crystal  space group  case  theory  result  experiment
CuCdAlTe3  Cm, No. 8  -  HSE06+D3  volume 28.5 Å³ per atom  -
MoGe2  P6222  (10-10) surface  DFT-r2SCAN  work function 4.38 eV  -
Co5Al6  Immm, No. 71  -  DFT-PBEsol  volume 12.1 Å³ per atom  -
Cu2ZnSiSeS3  P1  -  DFT-HSE06  calculated least direct gap 2.73 eV; calculated band gap with spin-orbit coupling 2.72 eV  -
MgCdZn2Te4  I-4  -  DFT-r2SCAN  net moment 0.00 μB per atom  -
Nd10In3Te3  P-62m, No. 189  -  r²SCAN+rVV10  elongation of the equilibrium shape 1; flatness of the equilibrium shape 1.17; share of the equilibrium shape on its main form of face 33 %; mean surface energy of the equilibrium shape 0.99 J/m²; formation energy of a 5 nm particle -0.666 eV per atom; sphericity of the equilibrium shape 0.95  -
MgZn2Se3  Imm2, No. 44  -  the study of doping limits (r²SCAN, against HSE06's band edges)  p-type doping limit above the valence-band top -0.13 eV; n-type doping limit below the conduction-band bottom -0.11 eV; higher doping limit -0.11 eV  -
In3SbTe3  Cm, No. 8  (310) surface plane  r²SCAN+rVV10  surface energy 0.48 J/m²  -
W2GaC  P63/mmc, No. 194  (10-10) surface plane  DFT-r2SCAN  work function 4.17 eV  -
calcium metaantimonate  P42/mnm, No. 136  -  DFT-HSE06  volume 12.4 Å³ per atom  CaSb2O6 (P-31m): volume = 13.27 Å³/atom (294 K, diffraction)
CsCu3S2  C2/m  -  DFT-r2SCAN  volume 19.6 Å³ per atom  -
Y2ScIn  P21/m  -  DFT-r2SCAN  shear modulus 31 GPa; Young's modulus 77 GPa  -